First-principles data

[r2SCAN] Mo4S6TeSe, sheet (remark: doubtful: it includes the strain energy of another functional's geometry): enthalpy of mixing from the two-dimensional end members Mo2S3Se and Mo2S3Te of the same structure type = -1.096 meV per atom
[PBEsol] L12 AgAu3 (space group Pm-3m): ΔEf = -0.05 eV atom⁻¹
[PBE+D3(BJ)] WTiS2Se2 (space group Cm), two-dimensional (2D) nanosheet, 2 monolayers: average DOS within approximately ±0.2 eV of the Fermi level = 0.438 states/eV per atom
[AM05+SOC] SnGe2SeTe2 (space group P3m1), neutral antisite Ge on the Se sublattice (Ge_Se), relative to the pure elements, supercell of 24 atoms (remark: doubtful: it includes the strain energy of another functional's geometry): E_f = 1.54 eV
[MACE-MPA-0 (machine-learned potential)] TiHfZrNbO8 (space group Pmmm): ΔEf = -3.21 eV atom⁻¹
[PBE] HfZrSnSe6, neutral Hf-on-Zr antisite in a sheet, 36-atom cell, from the pure elements (remark: doubtful: it includes the strain energy of another functional's geometry): E_f = -0.09 eV
[PBEsol] Sc6Se3Te4S2, sheet: ΔEf = -1.44 eV atom⁻¹
[rev-vdW-DF2] orthorhombic germanium monosulfide, two-dimensional (2D) nanosheet, 4 monolayers: calculated energy gap = 1.28 eV; vs lab value: GeS (Pnma): band gap 1.6 eV (nanostructure, 60 layers, absorption edge)